Calculated properties

cubic Laves phase MgZn2 by DFT (r2SCAN) -> volume 16.1 Å³/atom; vs measured: MgZn2 (P63/mmc): volume = 16.23 Å³/atom (diffraction)
LiSc(SO4)2 (P-4) by hybrid DFT (HSE06) -> calculated least direct gap 6.58 eV
NaBaCeSbO6 (F-43m) by r2SCAN+rVV10 -> calculated band gap 2.35 eV
SrLa4Ti4O15 (P3c1) by DD-RSH-CAM with spin-orbit coupling -> calculated band gap 5.45 eV; vs measured: SrLa4Ti4O15 (P-3c1): band gap = 3.82 eV (powder, diffuse reflectance onset)
CaCl2-type PtO2, temperature: 300 by Boltzmann equation in PET-MAD (on a structure that the potential relaxed and DFT didn't) -> mean lattice thermal conductivity at 300 K by the Boltzmann equation in a learned potential 54.10 W/(m K), lattice thermal conductivity in its best direction at 300 K by the Boltzmann equation in a learned potential 76.50 W/(m K), lattice thermal conductivity in its worst direction at 300 K by the Boltzmann equation in a learned potential 42.5 W/(m K), ratio of the best direction's lattice thermal conductivity to the worst's at 300 K by the Boltzmann equation in a learned potential 1.80, mean lattice thermal conductivity with one isotope of each element at 300 K by the Boltzmann equation in a learned potential 54.90 W/(m K), mean width of the phonons, as a share of their frequency, at 300 K by the Boltzmann equation in a learned potential 0.5 %
KSr2Cu2Cl2 (P-6m2) by DFT (r2SCAN) -> density 3.59 g/cm³, energy above competing phases 22 meV/atom, cohesive energy 3.39 eV/atom, states at Fermi level 0.32 per eV per atom
MgNbB4 (P6/mmm) by DFT (r2SCAN) -> density 4.71 g/cm³, energy above competing phases 11 meV/atom, cohesive energy 6.00 eV/atom, states at Fermi level 0.34 per eV per atom
BeO (F-43m) by DFT (r2SCAN) -> density 3.04 g/cm³, energy above competing phases 7 meV/atom, cohesive energy 6.29 eV/atom; vs measured: BeO (P63mc): density = 3 g/cm³ (fiber), cohesive energy = 283 kcal/mol, or 6.14 eV per atom (four-coordinate structure)
pyrochlore La2Ti2O7 by DFT (r2SCAN) -> highest vibration at Γ, without the longitudinal shift 716 cm⁻¹
CaCuIn2 (Cmcm) by isotropic Eliashberg theory in PBEsol -> superconducting temperature by isotropic Eliashberg theory 0.0 K
NaZrHO2 (P4mm) by DFT (r2SCAN) -> electronic permittivity 4.17
Na5Li4Ta3S12 (I-42m) by DFT (r2SCAN) -> volume 24.9 Å³/atom
ZrGa2 (Imma) by DFT (r2SCAN) -> resistivity at 300 K of a square wire 8 nm wide in r2SCAN 56.8 μΩ cm
Sr4Bi2O (I4mm) by r2SCAN+rVV10 -> formation energy -1.74 eV/atom
PdTeSe (P213) by DFT-PBEsol -> logarithmic mean energy of the phonons that couple 11.6 meV, London penetration depth without defects 94 nm, coherence length without defects 76 nm, spread of the superconducting gap over the Fermi surface 56 %, product of λ and the phonons' mean square energy 129 meV²
LiReO4·H2O (P-1) by DFT (r2SCAN) -> volume 12.0 Å³/atom